First-principles data

MACE-MPA-0 (machine-learned potential) run on CdHg5S2Se4 (P1) finished: shear modulus (Hill average) = 13.02 GPa, Young's modulus (Hill average) = 35.37 GPa, highest zone-centre vibration of the computed cell = 236.4 cm⁻¹, energy of mixing from Cd3SSe2 and Hg3SSe2 in the Cc structure = -0.240 meV/atom, Poisson's ratio (Hill average) = 0.358, longitudinal speed of sound in a polycrystal = 2.901 km/s
SCAN+rVV10 run on CdGe2Cl6 (C2/m) finished: electron effective mass = 0.67 m_e
Tersoff (force field) run on zinc-blende gallium(III) arsenide (No. 216), +1.2% uniaxial deformation along [111] finished: lowest optical phonon at the zone centre (negative if imaginary) = 345.9 cm⁻¹
LAK run on Sr₂CdBi₂ (No. 36) finished: electron effective mass = 0.04 m_e
r²SCAN50+SOC run on SrAsPN₄ (No. 9), cell parameters taken from CaAsPN₄ finished: calculated band gap = 7.86 eV
DFT (r2SCAN) run on MoCoRh₅In (No. 47) (remark: without LO-TO splitting) finished: highest zone-center phonon = 242 cm-1
DFT (PBEsol) run on Hg₂Zn₄S₃Se₃ (No. 156) finished: elastic Debye temperature = 233.7 K
TM run on Cu₂CdSnS₂Te₂ (No. 42) finished: calculated band gap = 0.00 eV
hybrid DFT (HSE06) run on Y₂PtZn (No. 123) finished: calculated band gap = 0.00 eV
DD-RSH-CAM run on La₄Lu₂O₉ (No. 164) finished: calculated smallest direct gap = 6.638 eV
hybrid DFT (HSE06) run on Heusler ScCu₂In (No. 225), biaxial ε_∥ = +1%, (001) plane finished: lowest optical phonon at the zone centre (negative if imaginary) = 114.9 cm⁻¹
DFT (r2SCAN) run on Ni2CuAl (I4/mmm) finished: lattice constant a = 3.734 Å, lattice constant c = 6.456 Å, density = 7.673 g/cm³, mean distance to the nearest neighbour = 2.468 Å, shortest distance from Al to its first shell of neighbours = 2.468 Å, longest distance from Al to its first shell of neighbours = 2.640 Å
DFT (r2SCAN) run on CsAuS₂ (No. 127) finished: density = 5.530 g/cm³, mean distance to the nearest neighbour = 2.678 Å, lattice constant a = 8.112 Å, lattice constant c = 3.595 Å, mean distance from the Cs site to its 14 nearest neighbours = 3.749 Å
r²SCAN+D3(BJ)+SOC run on La₂S₂Te (No. 164) finished: calculated band gap = 2.08 eV
BEEF-vdW run on Ta2Nb2Pt (Cm), +2.4% uniaxial strain along [010] finished: density of states within about 0.2 eV of the Fermi level = 0.840 states/eV per atom, energy relative to the unstrained cell = 4.527 meV/atom, uniaxial stress, positive in tension = 3.460 GPa
hybrid DFT (HSE06) run on tetragonal AIS finished: volume = 24.8 Å³/atom [observed: volume 24.16 Å³/atom (diffraction)]